Calculated properties

r2SCAN predicts that praseodymium substituting for lanthanum in Mg₂LaNbN₄ (Pmn2₁) (substitution level 1/4) has a calculated widest gap near the Fermi level of 1.167 eV and a calculated gap between filled and empty levels of 1.045 eV.
r2SCAN predicts that a neutral bromine vacancy (5-fold site) in Na₂HgBr₄ (Cmmm) (28-atom cell, chemical potentials of the pure elements) has a formation energy of 2.8 eV.
rMS-RPBEl gives lead substituting for indium in Zr₃Pd₂In (P4/mmm) (substitution level 1/4) a density of states within about 0.4 eV of the Fermi level of 0.846 states/eV per atom.
r²SCAN+rVV10 predicts that P substituting for Si (site 2 of 3) in GeSi7 (I-42m) (1 in 28) (remark: doubtful: it includes the strain energy of another functional's geometry) has a substitution energy of 0.2 eV.
TPSS gives Ag4TeSeS6 (P1) a calculated band gap of 1.5 eV.
PET-MAD-S 1.6 (machine-learned potential) predicts that PoGa₂Se₄ (I4/m) has a volume of 27 Å³/atom.
r²SCAN+rVV10 gives neutral tellurium on the sulfur site (site 2 of 4) in Pb₆S₄SeTe (Cm) (36-atom cell, chemical potentials of the pure elements) a formation energy of 0.6 eV.
In experiments on undoped SiC (15R, R3m), the band gap is 3.0 eV (indirect). HSE06 gives tellurium substituting for silicon (site 4 of 5) in 15R-SiC (substitution level 1/35) a calculated widest gap near the Fermi level of 1.924 eV and a calculated gap between filled and empty levels of 0.479 eV.
HSE06 predicts that Pd₅BiAs (P4/mmm) has a density of states within about 0.4 eV of the Fermi level of 0.418 states/eV per atom.
r²SCAN+SOC gives neutral nitrogen on the carbon site (next to 6 Hf) in ordered Hf₁.₅Ti₀.₅CN (P4/mmm) (cell size N_atoms = 32) a density of states within about 0.4 eV of the Fermi level of 0.296 states/eV per atom.
When MnCoGe (P63/mmc) is measured, the net moment is 0.927 μB/atom. HSE06 predicts that MnCoGe (P6₃/mmc) has a net magnetic moment of 1.5 μB/atom.
PBEsol gives a (101̄0)-cut slab of CoNiGe (ca. 11 Å thick, in the ordered crystal's own setting) (remark: doubtful) a density of states within about 0.2 eV of the Fermi level of 1.033 states/eV per atom, a spin polarisation near the Fermi level of -31.76 % and a largest spin moment on one atom of 1.205 μB.